Ge2SSe [P21/m], sheet, 2 layers / HSE06@PBE / theoretical minimum direct energy gap: 1.597 eV [measured: bulk Ge2SSe (alloy, Pnma): smallest direct gap 1.38 eV (polarised absorption and photoreflectance)]
Ga5InN6 [R3], P_{N} (site 2 of 4), 1 of 12 replaced / SevenNet-l3i5+D3(BJ) (machine-learned potential) / substitutional energy: 1.6 eV
Ni2PI [Cm], (0 1 0) slab, 5.6 Å thick / SevenNet-0 (machine-learned potential) / surface energy per unit area: 0.6 J m⁻²
Sc2Se3 [Pnma], (0 1 0) slab, 3.8 Å thick / PBE / E_vac − E_CBM: 4.1 eV
CrB-type CaSi / PBE / N(E) within ~0.2 eV of EF: 0.457 states/eV per atom / average band velocity magnitude at EF: 3.813 10⁵ m/s
Si10GeCSn8 [P1] / HSE06 (remark: doubtful: the step to a band edge, which was taken from another method's bands, may not hold here) / theoretical electronic band gap: 0.0 eV
PbSiGe2 [P-4m2], Pb_{i}^{0}, 32-atom cell, chemical potentials of the pure elements / PBEsol (remark: doubtful: the cells may differ in a second way, such as a distortion that only some of them made, so their differences needn't come from the stated change) / E_f: 1.2 eV
ZrHf2SSe5 [Cm] / PET-OMAD-S+D3(BJ) (machine-learned potential) / lowest Γ-point phonon frequency excluding acoustic modes (imaginary reported as negative): 56.98 cm⁻¹
PbVO3 [P4mm], N substituting for O (1-fold site), 1 in 18 / PBEsol / cell spin magnetic moment: 1 μB / largest local magnetic moment (spin contribution): 0.838 μB
Cd2CaP2 [P-3m1], (11-20) slab, 8.5 Å thick / r2SCAN / E_vac − E_CBM: 3.4 eV
Zr2HfCN2 [P3m1], vanadium on the Hf site, 1 of 4 replaced / PBE / N(E) within ~0.4 eV of EF: 0.337 states/eV per atom
BaZrGe2 [Pmn21], (100) surface, 5.8 Å film / LDA / N(E) within ~0.2 eV of EF: 0.521 states/eV per atom
WNbTa2O6 [Cm] / PBE / theoretical electronic band gap: 0.0 eV
RuCo6 [C2/m], (001) surface, 5.5 Å film / PBEsol / surface energy per unit area: 3.2 J m⁻²
ordered Rb2Se0.25S0.75 [Pm-3m] / PBE / electron band mass: 0.34 m0
ordered In1.5Al0.5S3 [R3] / PET-OMat-S+D3(BJ) (machine-learned potential) / Voigt–Reuss–Hill shear modulus: 28.51 GPa / aggregate Young's modulus Y (VRH): 76.62 GPa / c11: 134.2 GPa / c12: 72.20 GPa / c13: 52.55 GPa / c33: 117.7 GPa
GaAl3PAs3 [Pm] / PET-OMAD-S (machine-learned potential) / volume: 22 A^3/atom
zinc-blende Si0.5Ge0.5 / optB86b-vdW / Debye temperature ΘD from the average sound velocity: 441.5 K
CrCuS2 [R3m], (11-20) slab, 5.3 Å thick / PBE / work function: 5.0 eV
ZnBa2Sb2 [C2/c], Hg_{Zn}, 1 of 6 replaced / TASK / theoretical widest gap in the density of states around EF: 0.887 eV / theoretical gap between the highest occupied and lowest unoccupied levels: 0.887 eV
Bi2Na2Se3S [Imm2] / LDA / average distance d_avg from Se to the 6 nearest atoms: 2.909 Å
B12P6As3BiSb2 [Pm] / PBEsol / volume: 14 A^3/atom
InAlO3 [P6_3/mmc], (10-10) slab, 8.5 Å thick / optB88-vdW (remark: doubtful: it includes the strain energy of another functional's geometry) / surface energy per unit area: 1.2 J m⁻²
GeSb [Fm-3m], (0 0 1) slab, 5.7 Å thick / LDA / N(E) within ~0.2 eV of EF: 0.366 states/eV per atom